The (101) surface of CaY4Pt5 in P4/mmm (13.5 Å film) was studied in DFT (PBEsol), where its surface energy γ equals 1.63 J m⁻².

Within DFT (r2SCAN), Bi substituting for Sb (site 2 of 2) in Ga3PAsSb in Cm (8.33% Bi) is found to have a computed energy gap between occupied and unoccupied states of 0.000 eV.

Within PET-MAD-S 1.6 (machine-learned potential), Ca2Y4Au4ZnAgIn6 in Imm2 is found to have a Voigt–Reuss–Hill shear modulus of 28.71 GPa, a Young's modulus (Voigt–Reuss–Hill average) of 75.62 GPa, a highest Γ-point phonon frequency of the simulation cell of 196.1 cm-1, an energy of mixing ΔE_mix (reference states: CaY₂Au₂AgIn₃ and CaY₂Au₂ZnIn₃, both in space group Imm2) of -0.034 meV per atom, a Poisson's ratio (Voigt–Reuss–Hill average) of 0.317 and a polycrystalline longitudinal elastic wave velocity v_l of 3.571 km/s.

A neutral V_Ag center (site 2 of 6) in tetragonal Ag₁₅In₄Bi in P4/mmm, tetragonal (40 atoms per supercell) was studied in DFT (r2SCAN), where its density of states N(E) averaged over approximately E_F ± 0.4 eV equals 0.315 states/eV per atom.

Within SOGGA, a Pb_Al center in monoclinic Sr₆Zn₅Al in P2/m, monoclinic (substitution level 1/4) is found to have a density of states N(E) averaged over approximately E_F ± 0.4 eV of 0.683 states/eV per atom.

Within HISS+SOC, monoclinic lanthanum diselenide in P2₁/c, monoclinic is found to have a computed band gap of 0.97 eV. In the lab, LaSe2 (P21/c) shows a band gap of 1.06 eV (film, optical transmission).

A neutral V_Sc center (site 3 of 3) in monoclinic Y₂Sc₃InN₆ in C2, monoclinic (36-atom cell, μ_i = μ_i(pure element)) was studied in DFT (PBEsol), where its formation energy equals 9.16 eV.

Within PET-OMat-S+D3(BJ) (machine-learned potential), an ultrathin sheet of orthorhombic AgCoCl₃ in Cmc2₁, orthorhombic (2L) (remark: not the ground state) is found to have a cleavage energy of 0.24 J m⁻².